GeF2 [P212121], +3% uniaxial strain along [001] by rev-vdW-DF2 -> lattice constant a 4.551 Å, lattice constant b 5.151 Å, lattice constant c 8.195 Å, density 3.825 g/cm³, mean distance to the nearest neighbour 1.904 Å, shortest distance from F to its first shell of neighbours 1.895 Å [expt.: GeF2 (P212121): a = 4.682, b = 5.158, c = 8.312 Å (diffraction, on the paper's own axes); unstrained GeF2 (orthorhombic, P212121): density 3.64 g/cm³ (298 K)]
orthorhombic CuCoNb [Imma], uniaxial strain ε = -2.4% along [001] by r²SCAN -> lattice constant a 4.771 Å, lattice constant b 4.886 Å, lattice constant c 6.827 Å, density 8.989 g/cm³, mean distance to the nearest neighbour 2.530 Å, shortest distance from Nb to its first shell of neighbours 2.790 Å
monoclinic Se [C2/m] by PBE+D3(BJ) -> lattice constant a 6.729 Å, lattice constant b 3.790 Å, lattice constant c 5.166 Å, density 5.974 g/cm³, mean distance to the nearest neighbour 2.665 Å, β of the conventional cell 91.26 ° [expt.: Se (phase not stated): density 4800 kg/m³ (at STP)]
SmLaMn10 [Immm] by GGA-PBE -> lattice constant a 5.153 Å, lattice constant b 7.943 Å, lattice constant c 9.351 Å
ReWS3Se, isolated sheet, in-plane uniaxial ε = -1.5%, ⊥ shortest lattice translation by GGA-PBE -> lattice constant a 3.198 Å, lattice constant b 5.474 Å, mean distance to the nearest neighbour 2.418 Å, height between the outermost atoms 3.445 Å, shortest distance from Se to its first shell of neighbours 2.513 Å, longest distance from Se to its first shell of neighbours 2.555 Å
La3NiMnO8 [Cmcm] by PBE+U -> lattice constant a 5.950 Å, lattice constant b 17.59 Å, lattice constant c 7.515 Å
orthorhombic ordered Tl3Si0.5Ge0.5F7 [Cmmm], ε_biax = -1.2% in the (100) plane by r²SCAN -> lattice constant a 11.29 Å, lattice constant b 11.04 Å, lattice constant c 5.835 Å, density 7.277 g/cm³, mean distance to the nearest neighbour 2.133 Å, shortest distance from Si to its first shell of neighbours 1.696 Å
hexagonal Sr2H3NO6 [P-62m] by r²SCAN -> lattice constant a 6.597 Å, lattice constant c 3.555 Å, density 3.572 g/cm³, mean distance to the nearest neighbour 1.336 Å [expt.: a = 6.604, c = 3.558 Å (293 K, diffraction)]
monoclinic ordered YTa0.5Nb0.5O4 [C2], ε_biax = -2.25% in the (100) plane by GGA-PBEsol -> lattice constant a 6.939 Å, lattice constant b 10.65 Å, lattice constant c 4.933 Å, density 6.844 g/cm³, mean distance to the nearest neighbour 1.956 Å, shortest distance from O to its first shell of neighbours 1.845 Å
hexagonal Zn2Ni7CoLa2 [P-6m2] by GGA-PBEsol -> lattice constant a 5.037 Å, lattice constant c 7.782 Å, density 8.531 g/cm³, mean distance to the nearest neighbour 2.497 Å, shortest distance from Zn to its first shell of neighbours 2.437 Å, longest distance from Zn to its first shell of neighbours 2.453 Å
orthorhombic TiSi2 [Immm] by GGA-PBEsol -> lattice constant a 2.930 Å, lattice constant b 3.391 Å, lattice constant c 8.339 Å, density 4.170 g/cm³, mean distance to the nearest neighbour 2.624 Å [expt.: TiSi2 (C54, Fddd): density 4.04 g/cm³]
trigonal ordered MoSe0.25Te1.75 [P3m1] by rev-vdW-DF2 -> lattice constant a 3.505 Å, lattice constant c 27.86 Å, density 7.598 g/cm³, mean distance to the nearest neighbour 2.702 Å
ZrS [P4/nmm], -1.5% biaxial strain in the (001) plane by DFT-LDA -> lattice constant a 3.506 Å, lattice constant c 5.426 Å, density 6.137 g/cm³, mean distance to the nearest neighbour 2.555 Å, shortest distance from Zr to its first shell of neighbours 2.555 Å, longest distance from Zr to its first shell of neighbours 2.761 Å [expt.: unstrained ZrS (tetragonal, P4/nmm): a = 3.55, c = 6.31 Å]
monoclinic Al3GaSc2N6 [Cm], ε_biax = -2% in the (100) plane by GGA-PBE -> lattice constant a 9.572 Å, lattice constant b 4.242 Å, lattice constant c 5.894 Å, density 4.723 g/cm³, mean distance to the nearest neighbour 2.051 Å, shortest distance from Al to its first shell of neighbours 1.990 Å
trigonal SnTiS4 [P3m1], 1.5 GPa by PBE+D3(BJ) -> lattice constant a 3.508 Å, lattice constant c 11.16 Å, density 4.115 g/cm³, mean distance to the nearest neighbour 2.487 Å, shortest distance from Ti to its first shell of neighbours 2.437 Å, longest distance from Ti to its first shell of neighbours 2.443 Å
β-ReCl4 [P2/c] by PBE+D3(BJ) -> lattice constant a 6.100 Å, lattice constant c 12.13 Å, density 4.533 g/cm³, mean distance to the nearest neighbour 2.338 Å, β of the conventional cell 96.42 °, shortest distance from Cl to its first shell of neighbours 2.276 Å [expt.: a = 6.362, b = 6.273, c = 12.165 Å (X-ray diffraction, on the paper's own axes)]
rhombohedral In2CTe [R-3m], 1.5 GPa by GGA-PBE -> lattice constant a 3.669 Å, lattice constant c 21.12 Å, density 7.471 g/cm³, mean distance to the nearest neighbour 2.612 Å, shortest distance from In to its first shell of neighbours 2.436 Å, longest distance from In to its first shell of neighbours 2.436 Å
Pd2Ni2SiGe3 [Pm], +3% biaxial strain in the (001) plane by GGA-PBEsol -> lattice constant a 5.666 Å, lattice constant b 3.579 Å, lattice constant c 5.725 Å, density 8.242 g/cm³, mean distance to the nearest neighbour 2.376 Å, shortest distance from Pd to its first shell of neighbours 2.447 Å
La2CoO4 [I4/mmm], +1.2% biaxial strain in the (001) plane by GGA-PBEsol -> lattice constant a 3.811 Å, lattice constant c 12.55 Å, density 7.300 g/cm³, mean distance to the nearest neighbour 2.119 Å, shortest distance from O to its first shell of neighbours 1.906 Å, longest distance from O to its first shell of neighbours 2.328 Å
orthorhombic RbB2C6 [Amm2] by GGA-PBE (remark: doubtful) -> lattice constant a 5.779 Å
monoclinic Sn2Au5Ag [Pm] by DFT-LDA (remark: doubtful) -> lattice constant a 5.278 Å, lattice constant b 4.700 Å, lattice constant c 5.846 Å, β of the conventional cell 93.60 °
monoclinic Sn5CdO6 [Cm], uniaxial strain ε = -0.75% along [100] by PBE+D3(BJ) -> lattice constant a 10.23 Å, lattice constant b 5.463 Å, lattice constant c 7.665 Å, density 6.429 g/cm³, mean distance to the nearest neighbour 2.201 Å, shortest distance from O to its first shell of neighbours 2.150 Å
Mg5ZnO6 [P31m] by GGA-PBEsol -> lattice constant a 5.680 Å, lattice constant c 5.091 Å, density 3.302 g/cm³, mean distance to the nearest neighbour 1.971 Å, shortest distance from Zn to its first shell of neighbours 1.984 Å, longest distance from Zn to its first shell of neighbours 1.996 Å
cubic TiO2 [Fd-3m] by GGA-PBE -> lattice constant a 8.404 Å, density 1.788 g/cm³, mean distance to the nearest neighbour 1.820 Å, shortest distance from O to its first shell of neighbours 1.820 Å, longest distance from O to its first shell of neighbours 1.820 Å [expt.: TiO2 (rutile, P42/mnm): density 4.2 g/cm³ (specific gravity)]
tetragonal ordered PbZr0.5Ti0.5O3 [P4mm] by GGA-PBE -> lattice constant a 4.002 Å, lattice constant c 8.911 Å, density 7.557 g/cm³, mean distance to the nearest neighbour 2.068 Å, shortest distance from Ti to its first shell of neighbours 1.760 Å, longest distance from Ti to its first shell of neighbours 1.760 Å
tetragonal Fe3YCa2O8 [P4/mmm] by PBE+U -> lattice constant a 3.843 Å, lattice constant c 11.84 Å
rhombohedral NdOF, ε_biax = -4.5% in the (0001) plane by GGA-PBEsol -> lattice constant a 3.735 Å, lattice constant c 20.43 Å, density 7.236 g/cm³, mean distance to the nearest neighbour 2.319 Å, shortest distance from O to its first shell of neighbours 2.262 Å, longest distance from O to its first shell of neighbours 2.386 Å [expt.: unstrained NdOF (R-3m): a = 3.95, c = 19.628 Å (diffraction); unstrained NdOF (phase not stated): density 6.69 g/cm³]
orthorhombic ordered PbHf0.5Ti0.5O3 [Imm2] by r²SCAN -> lattice constant a 5.719 Å, lattice constant b 8.034 Å, lattice constant c 5.780 Å, density 9.213 g/cm³, mean distance to the nearest neighbour 2.045 Å
orthorhombic CoMnY [Imma], ε_biax = +1% in the (001) plane by GGA-PBEsol -> lattice constant a 5.116 Å, lattice constant b 5.250 Å, lattice constant c 6.847 Å, density 7.323 g/cm³, mean distance to the nearest neighbour 2.625 Å, shortest distance from Co to its first shell of neighbours 2.508 Å
trigonal WTaSSe3 [P3m1], ε_biax = -2.4% in the (11-20) plane by rVV10 -> lattice constant a 3.344 Å, lattice constant c 12.47 Å, density 8.559 g/cm³, mean distance to the nearest neighbour 2.537 Å, shortest distance from Ta to its first shell of neighbours 2.587 Å, longest distance from Ta to its first shell of neighbours 2.613 Å
tetragonal PbGeO2 [P4/nmm] by rVV10 -> lattice constant a 3.856 Å, lattice constant c 9.738 Å, density 7.153 g/cm³, mean distance to the nearest neighbour 2.202 Å
trigonal WReS2Se2 [P3m1], 3 GPa by PBE+D3(BJ) -> lattice constant a 3.156 Å, lattice constant c 12.16 Å, density 9.376 g/cm³, mean distance to the nearest neighbour 2.434 Å, shortest distance from W to its first shell of neighbours 2.396 Å, longest distance from W to its first shell of neighbours 2.522 Å